Calculated properties

compound, space group, system, functional, remark, result, observed
B2 potassium bromide, -, on the lattice of TlBr, r2SCAN, without LO-TO splitting, highest Γ-point phonon frequency 89 cm⁻¹, "KBr (Fm-3m): highest zone-centre phonon = 115 cm⁻¹ (film, far-infrared transmission)"
Si4TaW, C2/m, -3% uniaxial strain along [100], PBE, -, distance from Si to its farthest first-shell neighbor 2.729 angstrom; mean ε_trans 0.612 %, -
Y2GaAlN4, Pmm2, -, LDA, -, mean atomic volume 13 Å^3/atom, -
ClF4Ge4N, Cm, -, LDA, doubtful: it relaxed to a cell whose proportions differ from the given one's by over 8%, mean atomic volume 17 Å^3/atom, -
InSbTe3, -, "sheet, -1% biaxial strain in its plane", PBEsol, -, strain-induced change in total energy 1.601 meV atom⁻¹; average in-plane stress (tensile positive) -0.798 N/m, -
ordered Ru2Hf0.5Zr0.5Si2, P4/mmm, -, PET-OMat-S (machine-learned potential), -, E_form -0.7 eV atom⁻¹, -
Co3PSr, P4/nmm, -, PBE, -, mean atomic volume 16 Å^3/atom, -
MoN3TaW, R3, -, PET-MAD-S 1.6 (machine-learned potential), -, E_form -0.7 eV atom⁻¹, -